| formula | space group | theory | remark | result | lab value |
|---|---|---|---|---|---|
| Gd3Pd2N3 | I4/mmm | PBE | - | maximum local magnetic moment 6.84 μB; magnetic polarization J 1.91 T; absolute spin polarisation at the Fermi level 85 %; FM stabilisation energy against the most favourable competing order 0.0 meV per magnetic atom | - |
| AgBa2TeO6 | I4/m | PBE | - | maximum local magnetic moment 0.33 μB; magnetic polarization J 0.07 T; absolute spin polarisation at the Fermi level 24 %; FM stabilisation energy against the most favourable competing order 2 meV per magnetic atom | - |
| Fe2O3 | P-1 | r²SCAN+U | - | maximum local magnetic moment 3.99 μB; magnetic polarization J 0.53 T; FM stabilisation energy against the most favourable competing order -202.2 meV per magnetic atom | Fe2O3 (α, corundum, R-3c): ordered moment 5 μB (for Fe, approximate, neutron diffraction); Fe2O3 (γ (maghemite)): saturation magnetisation 0.52 T (saturation) |
| ErFe2Si2 | I4/mmm | PBE | 4f moments left out | maximum local magnetic moment 0.45 μB; magnetic polarization J 0.00 T; absolute spin polarisation at the Fermi level 0.0 %; FM stabilisation energy against the most favourable competing order -1 meV per magnetic atom | - |
| FePdO4 | Cmmm | r²SCAN | - | maximum local magnetic moment 1.62 μB; magnetic polarization J 0.00 T; absolute spin polarisation at the Fermi level 0.0 %; FM stabilisation energy against the most favourable competing order -64.4 meV per magnetic atom | - |
| LaMnN2 | C2 | r²SCAN | - | maximum local magnetic moment 3.06 μB; magnetic polarization J 0.13 T; absolute spin polarisation at the Fermi level 100 %; FM stabilisation energy against the most favourable competing order -182 meV per magnetic atom | - |
| LaInH | P4/mmm | r²SCAN | - | maximum local magnetic moment 0.13 μB; magnetic polarization J 0.10 T; absolute spin polarisation at the Fermi level 7 %; FM stabilisation energy against the most favourable competing order 14.6 meV per magnetic atom | - |
| BaMn2PuO6 | P4/mmm | r²SCAN+U | - | maximum local magnetic moment 4.33 μB; magnetic polarization J 1.18 T; absolute spin polarisation at the Fermi level 100 % | - |
| rhombohedral LaFeO3 | - | r²SCAN | - | maximum local magnetic moment 3.79 μB; magnetic polarization J 0.00 T; FM stabilisation energy against the most favourable competing order -326 meV per magnetic atom | LaFeO3 (Pnma): ordered moment 4.6 μB (for Fe), saturation magnetisation 0.008294 T (weak ferromagnetism of canted antiferromagnet) |
| FeAlO2F2 | I4_1md | r²SCAN+rVV10 | - | maximum local magnetic moment 3.64 μB; magnetic polarization J 0.00 T; FM stabilisation energy against the most favourable competing order -326.3 meV per magnetic atom | - |
| CsVO(OH)2 | Cmcm | r²SCAN+U+rVV10 | - | maximum local magnetic moment 1.44 μB; magnetic polarization J 0.00 T; FM stabilisation energy against the most favourable competing order -40 meV per magnetic atom | - |
| K2MnCrO4 | Pc | r²SCAN+U | - | maximum local magnetic moment 3.94 μB; magnetic polarization J 0.27 T; FM stabilisation energy against the most favourable competing order -29 meV per magnetic atom | - |
| Ca2CrSbO6 | P-31c | r²SCAN+U | - | maximum local magnetic moment 2.41 μB; magnetic polarization J 0.00 T; FM stabilisation energy against the most favourable competing order -4 meV per magnetic atom | Ca2CrSbO6 (P21/c): ordered moment 2.6 μB (for Cr, low-temperature neutron powder diffraction), saturation moment per atom 0.236 μB (powder, 5 K, magnetometry) |
| alpha-CoSO4 | - | r²SCAN+U | - | maximum local magnetic moment 2.62 μB; magnetic polarization J 0.00 T; FM stabilisation energy against the most favourable competing order -7 meV per magnetic atom | ordered moment 3.3 μB (CrVO4 type, for Co) |
| NbVO3(OH) | Cc | r²SCAN+rVV10 | - | maximum local magnetic moment 1.88 μB; magnetic polarization J 0.50 T; FM stabilisation energy against the most favourable competing order 2.1 meV per magnetic atom | - |
| Li2CoAl2 | I4/mmm | PBE | - | maximum local magnetic moment 0.46 μB; magnetic polarization J 0.00 T; absolute spin polarisation at the Fermi level 0.0 %; FM stabilisation energy against the most favourable competing order -1 meV per magnetic atom | - |
| GdBiTe3 | R3m | r²SCAN+rVV10 | - | maximum local magnetic moment 7.03 μB; magnetic polarization J 0.00 T; FM stabilisation energy against the most favourable competing order -1 meV per magnetic atom | - |
| RbRuO3 | R-3 | r²SCAN | - | maximum local magnetic moment 1.36 μB; magnetic polarization J 0.00 T; FM stabilisation energy against the most favourable competing order -229 meV per magnetic atom | - |
| Sc3V2Ga4 | P6_3/mcm | PBE | - | maximum local magnetic moment 1.86 μB; magnetic polarization J 0.00 T; absolute spin polarisation at the Fermi level 0.0 %; FM stabilisation energy against the most favourable competing order -128 meV per magnetic atom | - |
| CaCu3Ni4O12 | Im-3 | r²SCAN | - | maximum local magnetic moment 0.75 μB; magnetic polarization J 0.19 T; absolute spin polarisation at the Fermi level 100 %; FM stabilisation energy against the most favourable competing order 54 meV per magnetic atom | - |
| KCuF4 | C2/m | r²SCAN | - | maximum local magnetic moment 1.23 μB; magnetic polarization J 0.27 T | - |
| GdScCl6 | R-3 | r²SCAN | - | maximum local magnetic moment 6.95 μB; magnetic polarization J 0.38 T; FM stabilisation energy against the most favourable competing order 0.0 meV per magnetic atom | - |
| CsFeSiO4 | P6_3 | PBE | - | maximum local magnetic moment 3.57 μB; magnetic polarization J 0.00 T; FM stabilisation energy against the most favourable competing order -33.3 meV per magnetic atom | - |
| KTcO(PO4) | Fdd2 | r²SCAN | - | maximum local magnetic moment 1.11 μB; magnetic polarization J 0.00 T; FM stabilisation energy against the most favourable competing order -283 meV per magnetic atom | - |